Al<sub>3</sub>GeMnSiY<sub>3</sub> in No. 174; PBEsol+DMFT; largest local d moment surviving at long times in the paramagnet 2.245 μB; largest instantaneous d-shell moment m<sub>inst</sub> 2.747 μB
Nb<sub>2</sub>Se<sub>3</sub> (niobium selenide) in No. 156; HSE06+D3(BJ); calculated energy band gap 0.00 eV [observed: Nb2Se3 (P21/m): band gap = 0 eV (a metal, no gap)]
Ca-Au-Al compound CaAu<sub>4</sub>Al<sub>8</sub> in No. 139; MACE-MPA-0 (machine-learned potential); elastic tensor component C<sub>44</sub> 23.64 GPa; maximum zone-centre vibrational frequency of the computational cell 362.7 cm⁻¹; Poisson's ratio ν<sub>H</sub> in the Hill approximation 0.357; longitudinal sound velocity v<sub>l</sub> (polycrystalline) 4.326 km/s; shear sound speed (polycrystalline) 2.040 km/s; Debye temperature from elastic constants 261.7 K
V-Co compound V<sub>7</sub>Co in No. 139, (100)-oriented surface, film 10.3 angstroms in thickness; HSE12s; electron work function 4.76 eV
Mg-Ta-Pd compound Mg<sub>2</sub>TaPd<sub>9</sub> in No. 123, neutral V<sub>Pd</sub> center (site 2 of 4), 24-atom supercell, elemental reference states; PET-OMAD-S (machine-learned potential); E<sub>form</sub> 1.32 eV
HgZn<sub>2</sub>CdS<sub>4</sub> (mercury zinc cadmium sulfide) in No. 6; PBEsol+D3 (remark: doubtful: it includes the strain energy of another functional's geometry); formation enthalpy -0.65 eV/atom
BaTaSe<sub>3</sub> (barium tantalum selenide) in No. 194, (10-10)-oriented surface, film 18.4 angstroms in thickness; r2SCAN meta-GGA; nearest-neighbor distance averaged over all atoms 2.772 angstrom; geometric slab thickness excluding atomic radii 16.88 angstrom; shortest interatomic distance 2.589 angstrom
PdSe2 in Pa-3, Sc substituting for Pd, 1 in 8; HSEsol; N(E) within ~0.4 eV of E<sub>F</sub> 0.435 states/eV per atom
LaNi<sub>4</sub>Si<sub>2</sub> (lanthanum nickel silicide) in No. 140, (101)-oriented surface, film 10.3 angstroms in thickness; r2SCAN+rVV10; electron work function 3.42 eV
ScCuGe in P-62m, (10-10) surface, 11.1 Å film; r2SCAN meta-GGA; nearest-neighbor distance averaged over all atoms 2.577 angstrom; geometric slab thickness excluding atomic radii 10.15 angstrom; shortest interatomic distance 2.478 angstrom
Rb2PdH6 in Fm-3m, Ba substituting for Rb, 1 in 8; r2SCAN+rVV10 (remark: doubtful); total spin moment per cell 0.111 μB; maximum site-projected spin moment 0.006 μB
ScPb<sub>2</sub>BiO<sub>6</sub> (scandium lead bismuth oxide) in No. 14, (010)-oriented surface, film 5.8 angstroms in thickness; r2SCAN meta-GGA; conduction band minimum below the vacuum level 3.63 eV
Ti-Mo compound TiMo<sub>3</sub> in No. 71, (010)-oriented surface, film 4.4 angstroms in thickness; PET-OMAD-S (machine-learned potential); surface energy γ 2.68 J/m2
LaYRh<sub>2</sub>Ge<sub>4</sub> (lanthanum yttrium rhodium germanide) in No. 12; vdW-DF3-opt2; N(E) within ~0.4 eV of E<sub>F</sub> 0.442 states/eV per atom
MnPdS<sub>2</sub> (manganese palladium sulfide) in No. 166, (10-10)-oriented surface, film 5.4 angstroms in thickness; vdW-DF-C09 (remark: doubtful: it includes the strain energy of another functional's geometry); surface energy γ 0.83 J/m2
SrIrGaO<sub>6</sub> (strontium iridium gallium oxide) in No. 149, (11-20)-oriented surface, film 5.1 angstroms in thickness; DFT-LDA (remark: doubtful: it includes the strain energy of another functional's geometry); surface energy γ 0.93 J/m2